Computed values

compound, symmetry, system, theory, remark, total magnetic moment per atom [Bohr magnetons per atom], measured
MnCoPtNi, Pmmm, +4.5% biaxial strain in the (001) plane, vdW-DF2, -, 1.63, -
Na3Fe3PdO8, "R-3m, rhombohedral", -, PBE, "not the ground state; doubtful: the cells may be in different spin or electronic states, so their differences needn't come from the stated change", 0.99, -
NiFe, "P-6m2, hexagonal", -, PBE, -, 1.54, "Fe0.5Ni0.5 (alloy, Fm-3m): saturation moment per atom 1.56 μB (single crystal, 300 K, disordered, volume magnetization)"
Mn3Co3Ni2N2, Pmmm, -, PBEsol, -, 1.16, -
VGe2Bi, "R3m, rhombohedral", -, LDA, -, 0.31, -
PdFe, Pm-3m, -, PBEsol, not the ground state, 1.69, "PdFe (alloy, Fm-3m): saturation moment per atom 1.685 μB (magnetic induction)"
VO2, Pnma, +3.6% shear strain between [100] and [001], PBEsol, -, 0.33, -
Fe2Co3O5, "C2/m, monoclinic", -, PBE+U, -, 1.70, -
La2RuAlO6, P4/mmm, at 3 GPa, PBEsol, -, 0.03, -
Co2PtNi2, R3m, +3.6% biaxial strain in the (11-20) plane, PBEsol, -, 1.00, -
manganese(II) bromide, "C2/m, monoclinic", (001) plane strained biaxially by -0.8%, LDA+U, -, 0.00, -
Pd3Ni5, "Pm, monoclinic", "+2.4% biaxial strain in (001), no Poisson relaxation", PBEsol, -, 0.56, -
CuFeSeTe, "Pmm2, orthorhombic", in the MnFeSeTe lattice, LDA, -, 0.62, -
manganese diselenide, "Pa-3, cubic", (001) plane strained biaxially by +3%, r2SCAN+rVV10, not the ground state, 1.04, "MnSe2 (P-3m1): saturation moment per atom 1.3 μB (monolayer, film, approximate, MBE-grown on GaSe-seeded GaAs)"
manganese sulfide, "P63/mmc, hexagonal", uniaxial strain ∥ [11-20]: -2.4%, WC, -, 0.00, -
InMnF3, "R3m, rhombohedral", -, PBEsol, -, 1.00, -
Ni2In-type Mn2Sn, "P63/mmc, hexagonal", -, RPBE, -, 2.01, saturation moment per atom 0.9 μB
hexagonal FeTe, P63/mmc, -1% uniaxial strain along [0001], r2SCAN, -, 1.05, -
RuCoSi2, "P21, monoclinic", -, r2SCAN, -, 0.25, -
Zr2Ti2CrN5, "Immm, orthorhombic", uniaxial strain ∥ [100]: +4.5%, WC, -, 0.26, -
Co5Ge2Si3, "P4/mmm, tetragonal", (001) plane strained biaxially by +1%, LDA, -, 0.19, -
LaMnZn2, "P4/mmm, tetragonal", -, PBEsol, -, 0.81, -
MoAl4, "Immm, orthorhombic", P = 2 GPa, PBEsol, -, 0.08, -
Hf5Co4Ni, "P4/mmm, tetragonal", (001) plane strained biaxially by +3%, PBEsol, -, 0.00, -